Simulation summary

Crystal & Symmetry & Case & Functional & Remark & Result & experiment \\
\hline
wolframite-type NiMoO4 & P2/c & - & HLE17 & not the ground state & computed widest gap near the Fermi level 1.213 eV; computed gap between filled and empty levels 1.213 eV & band gap 1.7 eV (polycrystal, 295 K, optical reflectance edge) \\
Au2Al & Cmc21 & - & PBEsol & - & density of states within about 0.4 eV of the Fermi level 0.286 states/eV per atom & - \\
K2CdN12 & C2/m & neutral K vacancy, 45-atom cell & PBEsol & doubtful & net spin moment of the cell 1 μB & - \\
Nb3AsSe3 & P63/m & Sb-on-As substitution, sublattice concentration 1/4 & r2SCAN & - & density of states within about 0.4 eV of the Fermi level 0.444 states/eV per atom & - \\
LaTaN2O & Pbcm & - & HISS & - & computed smallest direct gap 3.011 eV & LaTaN2O (alloy, Imma): band gap 2.0 eV (optical measurement) \\
Ti6TaIn5 & Cmmm & - & HSE06 & - & bulk modulus 113 GPa & - \\
Au12Ag3Cu & P4/mmm & neutral Ag self-interstitial, 32-atom simulation cell, with respect to the elemental phases & BEEF-vdW & doubtful: it includes the strain energy of another functional's geometry & formation energy 4.45 eV & - \\
B5As3Sb2 & C2 & - & PBEsol & without LO-TO splitting & highest zone-center phonon frequency 671 cm-1 & - \\
HfTiSe4 & C2/m & - & HSE06+D3(BJ) & doubtful: it includes the strain energy of another functional's geometry & formation energy -1.38 eV/atom & - \\
SbS2 & C2/m & two-dimensional structure, 4-layer stack & HSE06+D3 & - & mean distance to the nearest neighbour 2.297 Å; height between the outermost atoms 18.02 Å; mean spacing of the layers 5.197 Å & - \\
ordered Cd0.2Hg0.8Se0.2S0.8 & P1 & - & HSE06 & doubtful: it includes the strain energy of another functional's geometry & energy of mixing from CdHg4Se5 and CdHg4S5 in the I-4 structure 3.053 meV/atom & - \\
CuAl3 & I4/mmm & Hg-on-Al substitution (site 1 of 2), sublattice concentration 1/24 & LDA & doubtful: it includes the strain energy of another functional's geometry & substitution energy -0.18 eV & - \\